[r2SCAN] Rh5SnP (P4/mmm): density of states at the Fermi level = 0.72 per eV per atom
[r2SCAN+rVV10] RbPuGeSe3 (P21/m): electron mass parallel to the b-axis = 0.19 m_0, electron mass parallel to the a-axis = 2.1 m_0, electron effective mass perpendicular to the ab plane = 21 m_0
[r2SCAN+rVV10] C7H4Cu2N6 (P212121): energy separation ΔE to the next valence band = 0.00 eV
[r2SCAN] MgPdPtCu (Pmmm, No. 47): minimum magnesium–palladium bond distance d_min = 2.66 Å, minimum platinum–copper bond distance d_min = 2.66 Å
[r2SCAN+rVV10] Sc2Te3 (scandium(III) telluride) (R-3, No. 148): volume = 30.0 Å3/atom [measured: Sc2Te3 (Fddd): volume 29.41 Å³/atom (298 K, diffraction)]
[r2SCAN+rVV10] PbSb2Te4 (R-3m, No. 166): average volume of lead atoms by Bader partitioning = 27.3 Å³, average volume of antimony atoms by Bader partitioning = 26.0 Å³, average volume of tellurium atoms by Bader partitioning = 38.3 Å³
[r2SCAN+rVV10] ordered BaSe0.75S0.25 (Pmmm, No. 47): energy separation ΔE to the next valence band = 0.00 eV
[r2SCAN] Zr2CoCuSn2 (P3m1, No. 156): bare plasma frequency ω_pl = 0.71 eV, v_F,rms = 2.20 ×10⁵ m/s, resistivity–mean free path product (ρλ) = 278 ×10⁻¹⁶ Ω m², smallest principal plasma frequency = 0.45 eV, largest principal plasma frequency = 0.81 eV, ρλ product along the best axis = 235 ×10⁻¹⁶ Ω m²
[r2SCAN] Rh3Al (I4/mmm): minimum rhodium–aluminum bond distance d_min = 2.67 Å, distance between nearest rhodium atoms = 2.67 Å
[r2SCAN] NbWFe4 (F-43m, No. 216): formation energy per atom = 0.05 eV/atom
[r2SCAN] KY(SO4)2 (potassium yttrium sulfate) (R-3, No. 148): O 2p orbital occupancy per atom = 4.9, centroid of the occupied O 2p PDOS (E_VBM = 0) = -2.61 eV
[HSE06] SmZrF7 (P21) (remark: 4f levels left out): theoretical direct gap E_g^dir = 8.46 eV
[r2SCAN] HfAg5 (C2/m, No. 12): reflectivity at 450 nm = 44 %, reflectivity at 550 nm = 44 %, reflectivity at 633 nm = 50 %, reflectivity at 650 nm = 52 %
[r2SCAN] CoPtGe (P21/m): formation energy per atom = -0.20 eV/atom
[HSE06] TiFeCoIn (F-43m, No. 216): theoretical bandgap = 0.00 eV
[r2SCAN] La2YSc (Pmmm, No. 47): theoretical bandgap = 0.00 eV
[r2SCAN] Li2ZnSn2 (I4_1/amd, No. 141): L* = 77, a* (CIELAB colour) = 2, b* = -4, chroma in the CIE L*a*b* colour space = 5
[r2SCAN+SOC] Ca3BN3 (P4/mmm, No. 123): magnitude of the valence-band spin splitting = 0.00 meV, valence-band linear Rashba/Dresselhaus spin-splitting coefficient = 0.00 eV Å, spin splitting Δ_CB = 0.00 meV, conduction-band spin-splitting coefficient α = 0.00 eV Å
[r2SCAN+U] fresnoite-type Na2VO(P2O7): mean net atomic charge of Na from Bader analysis = 0.92 e, mean net atomic charge of V from Bader analysis = 2.16 e, mean net atomic charge of P from Bader analysis = 3.87 e, mean net atomic charge of O from Bader analysis = -1.47 e
[r2SCAN+rVV10] Mn3Cr2Te8 (P-3m1, No. 164): Mn-site μ_spin magnitude (incl. SOC) = 3.95 μ_B, Te-site μ_spin magnitude (incl. SOC) = 0.18 μ_B, net μ_spin (SOC) = 17.37 μB per formula unit
[r2SCAN] D019 Ti3Ga (P6_3/mmc, No. 194): average volume of titanium atoms by Bader partitioning = 14.0 Å³, average volume of gallium atoms by Bader partitioning = 22.5 Å³
[r2SCAN+rVV10] HfGeS4 (Cmc2_1, No. 36): effective hole mass for density of states calculations = 0.68 m_0, N_v at 300 K = 1.4e+19 cm^-3, energy separation ΔE to the next valence band = 0.81 eV
[r2SCAN] Cu2Au5 (C2/c): bare plasma frequency ω_pl = 7.52 eV, v_F,rms = 10.8 ×10⁵ m/s, resistivity–mean free path product (ρλ) = 9.76 ×10⁻¹⁶ Ω m², smallest principal plasma frequency = 7.13 eV, largest principal plasma frequency = 7.75 eV, ρλ product along the best axis = 9.16 ×10⁻¹⁶ Ω m²
[r2SCAN] Er3Os4Ge13 (Pm-3n, No. 223): average volume of erbium atoms by Bader partitioning = 15.5 Å³, average volume of osmium atoms by Bader partitioning = 20.4 Å³, average volume of germanium atoms by Bader partitioning = 18.1 Å³